Al$_{2}$Ga$_{2}$NP$_{3}$ (Cm) (-1% biaxial strain in the (100) plane) was studied in DFT-PBEsol, where its volume equals 17.1 Å³/atom.

Within PET-OMat-S (machine-learned potential), Al$_{3}$ZnCo$_{4}$ (P4/mmm) is found to have a G$_{VRH}$ of 104.3 GPa, a Young's modulus (Voigt–Reuss–Hill average) of 260.2 GPa, an elastic constant C$_{11}$ of 266.7 GPa, an elastic constant C$_{12}$ of 125.5 GPa, an elastic constant C$_{13}$ of 124.8 GPa and an elastic constant C$_{33}$ of 264.2 GPa.

Rb2LiAsF6 (Fm-3m, no. 225) (uniaxial strain ∥ [001]: -1.2%) was studied in DFT-r2SCAN, where its strain-induced change in total energy equals 0.252 meV atom⁻¹ and its axial stress under uniaxial loading (tensile positive) equals -0.470 GPa.

Rb$_{3}$O$_{4}$F (I4/mmm) was studied in DFT-PBEsol, where its enthalpy of formation equals -1.29 eV/atom.

RuSi2 (P4/mmm) was studied in DFT-HSE06, where its theoretical band-gap energy equals 0.00 eV.

Within DD-r2SCANH, GaAl$_{6}$ScP$_{8}$ (P3m1) is found to have a theoretical E$_{g}$^dir of 2.887 eV.

Ti5Pt (C2/m) was studied in DFT-r2SCAN, where its θ$_{D}$^el equals 368.1 K.

Within rev-vdW-DF2, dimorphite (As4S3) (Pnma) is found to have a direction-averaged hole mass m$_{h}$ (harmonic mean) of 1.224 mₑ.

Within DFT-r2SCAN, γ-PbCsI$_{3}$ is found to have a volume of 46.6 Å³/atom. In experiments on PbCsI3 (Pnma), the volume is 47.46 Å³/atom (295 K, diffraction).

ZrMoSi (Pnma) (+1.5% biaxial strain in the (001) plane) was studied in PET-OMat-S (machine-learned potential), where its volume equals 17.3 Å³/atom.

AlAgIBr$_{3}$ (P1) was studied in PET-MAD-S 1.6 (machine-learned potential) (remark: without LO-TO splitting), where its maximum zone-center phonon frequency (no LO-TO splitting) equals 384 cm⁻¹.

Within PET-OMAD-S (machine-learned potential), In$_{2}$LiSe$_{3}$I (Cm) (remark: without LO-TO splitting) is found to have a maximum zone-center phonon frequency (no LO-TO splitting) of 339 cm⁻¹.

AgTi (Fd-3m) was studied in DFT-r2SCAN, where its density equals 7.275 g/cm3, its average nearest-neighbour interatomic distance equals 2.929 Å and its cell parameter a equals 8.285 Å.

ScSeCl$_{7}$ (P1) (on the lattice of AlSeCl7) was studied in rev-vdW-DF2 (remark: doubtful), where its effective mass of electrons equals 2.92 mₑ.

FeAcLiH$_{6}$ (P3m1) was studied in DFT-PBEsol, where its enthalpy of formation equals -0.45 eV/atom.

Ni$_{2}$Co$_{3}$Rh (Amm2) was studied in DFT-r2SCAN, where its aggregate compressional wave velocity V$_{P}$ equals 6.026 km s⁻¹, its speed of sound (shear waves, polycrystal) equals 3.115 km s⁻¹ and its θ$_{D}$^el equals 462.6 K.